DFT results

compound & space group & case & functional & average volume per atom [A^3/atom] & lab value \\
\hline
Tl$_{2}$CuI$_{3}$ (thallium copper iodide) & Cmcm & nonmagnetic calculation & r2SCAN+rVV10 & 36.1 & Tl2CuI3 (Pnnm): volume 34.17 Å³/atom (diffraction) \\
OsPaPO & P4/nmm & - & r²SCAN & 15.1 & - \\
LaMg2I7 & C2/m & - & r2SCAN+rVV10 & 36.7 & - \\
intermetallic NaMg$_{2}$CdIn$_{2}$ & P4/mmm & - & r²SCAN & 23.2 & - \\
Ti4RhAg & P4/mmm & - & r²SCAN & 16.2 & - \\
cubic MnRbCl$_{3}$ & - & - & r2SCAN+U+rVV10 & 25.5 & - \\
intermetallic Co$_{3}$Cu$_{2}$Be$_{2}$Al$_{2}$ & I4mm & - & r²SCAN & 10.4 & - \\
Ga2Se3 & C2/m & - & HSE & 22.9 & Ga2Se3 (Cc): volume 24.56 Å³/atom (diffraction) \\